DFT results

| Crystal | Space group | Case | observed | Method | Remark | Result |
|---|---|---|---|---|---|---|
| SnC2O6 | C222, No. 21 | - | - | mBJ | - | average electron effective mass 0.70 m₀ |
| PtCu3Sn4 | P2/m, No. 10 | (010) plane strained biaxially by +1% | - | DFT-PBE | - | DOS near E_F (about ±0.2 eV) 0.366 states/eV per atom; strain energy E_s 1.170 meV atom⁻¹; mean in-plane stress (negative in compression) 0.951 GPa |
| WReS2Te2 | P-6m2, No. 187 | - | - | PBE+D3(BJ) | - | length of lattice vector a 3.378 Å; unit-cell edge length c 12.64 Å; mass density 9.164 g/cm³; nearest-neighbor distance averaged over all atoms 2.558 Å |
| Mg5S4Se | I-4m2, No. 119 | - | - | LAK | - | average electron effective mass 0.30 m₀ |
| Sb2S3 | - | 2D slab, uniaxial Δa/a_0 = +1.6%, with a the shortest lattice vector | - | DFT-PBE | - | strain energy E_s 1.290 meV atom⁻¹; uniaxial stress (tension positive) 1.120 N/m |
| B-Ta2O5 | - | +6.75% shear deformation between [001] and [010] | - | DFT-PBEsol | - | strain energy E_s 22.89 meV atom⁻¹; shearing stress (τ) 8.848 GPa |
| GaPSe4 | I-4 | -3.6% biaxial strain in the (001) plane, other dimensions held | - | revPBE+D3(BJ) | doubtful: it relaxed to a cell whose proportions differ from the given one's by over 8% | reciprocal of the direction-averaged inverse hole effective mass 0.344 m₀; strain energy E_s 13.05 meV atom⁻¹; mean in-plane stress (negative in compression) -2.691 GPa |
| rhombohedral Sb | - | under uniaxial strain of +0.5% in the [11-20] direction | unstrained Sb (R-3m): volume 30.21 Å³/atom (299 K, diffraction) | PET-MAD-S 1.6 (machine-learned potential) | - | cell volume per atom 31.7 Å³/atom |
| In5P4As | Imm2, No. 44 | under uniaxial strain of +3% in the [010] direction | - | GFN1-xTB (tight binding) | - | cell volume per atom 27.1 Å³/atom |
| Ga3AlAs4 | P3m1, No. 156 | under uniaxial strain of +0.75% in the [0001] direction | - | MACE-MPA-0+D3(BJ) (machine-learned potential) | without LO-TO splitting | ω_max(Γ) 343 cm^-1 |
| Ge2SnSiO8 | Pmmm, No. 47 | - | - | SevenNet-0 (machine-learned potential) | - | cell volume per atom 10.1 Å³/atom |
| 3C-GeC | - | (001) plane strained biaxially by -2% | - | DFT-PBE | - | calculated VBM–CBM gap 1.46 eV |
| SrZnNF | P4/nmm | - | - | TPSS | doubtful | reciprocal of the direction-averaged inverse hole effective mass 0.739 m₀ |
| SnSiO4 | Cmmm | - | - | HSE03 | - | calculated VBM–CBM gap 3.74 eV |
| SnMgO2 | - | sheet, +2% biaxial strain in its plane | - | HSE06@PBE | doubtful: the k-points may have missed a band edge, or a crossing of bands | calculated VBM–CBM gap 3.12 eV |
| Al2NP | P3m1 | - | - | DFT (r2SCAN) | - | formation energy per atom -0.81 eV per atom |
| HfTiO4 | P-4m2 | at 12 GPa | - | DFT-PBEsol | doubtful | reciprocal of the direction-averaged inverse hole effective mass 1.380 m₀ |
| SnMoS2Se2 | P-6m2, No. 187 | (0001) plane strained biaxially by +1% | - | rev-vdW-DF2 | - | strain energy E_s 2.454 meV atom⁻¹; mean in-plane stress (negative in compression) 1.915 GPa |
| NbW3 | P4/mmm | - | - | DFT-PBEsol | - | DOS near E_F (about ±0.2 eV) 0.379 states/eV per atom; Fermi-surface average of v_F 8.013 10⁵ m/s |
| Nb4WC2N3 | P-6m2 | - | - | MACE-MPA-0 (machine-learned potential) | - | minimum optical phonon frequency ω_min at the Γ point (imaginary modes negative) 71.16 cm^-1 |
| Sr2CaMoO6 | Fm-3m, No. 225 | P = 4.5 GPa | - | PET-OMat-S (machine-learned potential) | without LO-TO splitting | ω_max(Γ) 838 cm^-1 |
| GaAl2BN4 | Pmm2 | at 8 GPa | - | HSE06@PBE | - | calculated smallest direct gap 3.318 eV |
| L12 TaIr3 | - | - | - | DFT-PBEsol | without LO-TO splitting | ω_max(Γ) 179 cm^-1 |
| Sr2Mn2SiGe | Pmm2, No. 25 | - | - | PET-OMat-S (machine-learned potential) | - | Voigt–Reuss–Hill shear modulus 18.12 GPa; aggregate Young's modulus Y (VRH) 46.69 GPa |